Calculated properties

Ge2PdPt (Pmn2_1, no. 31), (100) facet, 5.5 Å film | DFT-PBEsol | vacuum work function 4.63 eV
PdSe2 (Pa-3), (110) surface, 8.8 Å film | DFT-PBE | vacuum work function 4.89 eV; vs expt.: PdSe2 (puckered pentagonal layered, Pbca): work function = 4.88 eV (film, 20 layers, Kelvin probe force microscopy)
N3Ta2W, (10-10) surface slab, about 9 Å thick (on the ordered crystal's own axes), with As for the outermost N | DFT-PBE | vacuum work function 4.62 eV
Al2CuIr, (110) surface slab, about 8 Å thick, with Ga for the outermost Al | DFT-PBEsol | vacuum work function 4.81 eV
Ru2ScTa (Fm-3m, no. 225), (110) facet, 6.7 Å film | r²SCAN+SOC | vacuum work function 4.36 eV
Mo2NbTi (Imm2, no. 44), (010) facet, 6.6 Å film | DFT-PBEsol | vacuum work function 4.61 eV
carbon, substitutional B atom (BC) in a sheet, under +2% of biaxial strain in its plane, 5.56% B | DFT (LDA) (remark: doubtful) | vacuum work function 5.65 eV
GeSSe5Sn2, Bi-for-Sn substitution (BiSn) (next to 2 S and 4 Se) in a sheet, 1 in 6 | DFT-r2SCAN (remark: doubtful) | vacuum work function 6.17 eV
HfO4W (Pmmm, no. 47), (010) facet, 10.3 Å film | DFT-PBEsol | vacuum work function 3.22 eV
MnV (Pm-3m), (110) surface, 10.1 Å film | DFT-PBEsol (remark: doubtful) | vacuum work function 4.84 eV
SiO2, (110) film, about 12 Å thick, with Se for the outermost O | DFT-r2SCAN | vacuum work function 3.26 eV
PtW (Pmma, no. 51), (001) facet, 10.0 Å film | DFT-r2SCAN | vacuum work function 5.20 eV
Au2Ba (P6/mmm, no. 191), (11-20) facet, 7.2 Å film | DFT-PBEsol | vacuum work function 3.29 eV
tetragonal molybdenum digermanide, (110) facet, 7.1 Å film | DFT-PBEsol | vacuum work function 4.41 eV
CaBeZnGe2 (P4/nmm), (100) surface, 6.1 Å film | DFT-PBE | vacuum work function 4.18 eV
Ga2Zr3 (P4/mbm, no. 127), (100) facet, 3.7 Å film | DFT-PBE | vacuum work function 3.79 eV
BiSbTe3, neutral missing Sb atom (VSb) in a sheet, 20-atom cell | SCAN (remark: doubtful: the cell, or its vacuum, may be too small for this result) | vacuum work function 5.24 eV
ordered SnSi1.5Ge1.5C (R3m, no. 160), (11-20) facet, 5.6 Å film | DFT-PBEsol | vacuum work function 4.69 eV
tellurium (Pm-3m, no. 221), (001) facet, 12.8 Å film | DFT-r2SCAN | vacuum work function 4.87 eV; vs expt.: Te (P3121): work function = 4.7 eV (polycrystal, preferred literature value)
AgNaO (F-43m, no. 216), (110) facet, 10.1 Å film | PBE+D3(BJ) | vacuum work function 3.56 eV
Se2Sn3Te (P-3m1, no. 164), (11-20) facet, 6.5 Å film | revTPSS | vacuum work function 4.18 eV
aluminium (R-3m, no. 166), (10-11) facet, 5.8 Å film | WC | vacuum work function 4.20 eV; vs expt.: Al (fcc, Fm-3m): work function = 4.3 eV
CsCl-type ruthenium monoaluminide, (110) facet, 12.5 Å film | DFT-r2SCAN | vacuum work function 4.75 eV
rock-salt yttrium(III) nitride, (110) facet, 8.6 Å film | DFT-PBEsol | vacuum work function 2.69 eV
pyrite-type nickel disulphide, (110) facet, 7.8 Å film | revPBE | vacuum work function 5.00 eV
niobium diphosphide (C2/m, no. 12), (100) facet, 11.6 Å film | DFT-PBE | vacuum work function 3.65 eV
GePdPtSi (Pmc2_1, no. 26), (010) facet, 18.3 Å film | DFT-PBEsol | vacuum work function 4.34 eV
tetragonal WSi2 (I4/mmm), (110) surface, 11.3 Å film | DFT-PBEsol | vacuum work function 4.38 eV; vs expt.: WSi2 (I4/mmm): work function = 4.7 eV (300 K)
SnGe (P-3m1), (10-10) surface, 11.1 Å film, hydrogen-capped | DFT-PBEsol | vacuum work function 4.32 eV
iron tetraboride (Pnnm, no. 58), (010) facet, 5.3 Å film | DFT (LDA) (remark: doubtful) | vacuum work function 6.11 eV
ZnPbNP (P3m1), (11-20) surface, 7.5 Å film | PBE+D3(BJ) | vacuum work function 4.97 eV
CoTiO3 (R-3), (0001) surface, 9.3 Å film | DFT-PBE | vacuum work function 4.77 eV